With DFT (LDA), we obtain for N2TaTi in #123 (ε_biax = +0.8% in the (001) plane) a calculated band gap of 0.00 eV. With revPBE, we obtain for GaInO6Y2 in #187 (under 6 GPa) a calculated band gap of 2.37 eV. With DFT-PBEsol, we obtain for Ga6InN7 in R-3m a calculated band gap of 0.45 eV. With optB88-vdW, we obtain for PbGa2H2 in P-3m1 a calculated band gap of 0.00 eV. With DFT-PBE, we obtain for BeCd2HgTe4 in Pm (+1.5% biaxial strain in the (010) plane, other dimensions held) a calculated band gap of 0.43 eV. With r²SCAN+rVV10, we obtain for HfPtSe4 in #10 (under 8 GPa) a calculated band gap of 0.00 eV. With GW (G0W0 from LDA), we obtain for O3SrZr in #221 (using the SrTiO3 cell parameters) a calculated band gap of 5.51 eV. Calculations on Co4Fe3Ni2Si3 in #164 with DFT (r2SCAN) yield a calculated band gap of 0.00 eV. With DFT-PBEsol, we obtain for ordered Ti0.5Hf0.5O2 in #216 a calculated band gap of 4.05 eV. When Ti0.5Hf0.5O2 (orthorhombic, Pbcn) is measured, the optical gap is 3.42 eV (film, annealed, indirect allowed transition, XPS Hf:Ti 0.38:0.62, optical absorption). Calculations on ZrGePbO6 in P2 with LAK yield a calculated band gap of 2.67 eV. Calculations on MoO2 in #136 (using the PbO2 cell parameters) with DFT (r2SCAN) yield a calculated band gap of 0.00 eV. Calculations on AlGa2N3 in #156 with PBE0@PBE yield a calculated band gap of 4.29 eV. As measured, AlGa2N3 (alloy, P63mc) has a band gap of 4.09 eV (film, photoluminescence peak).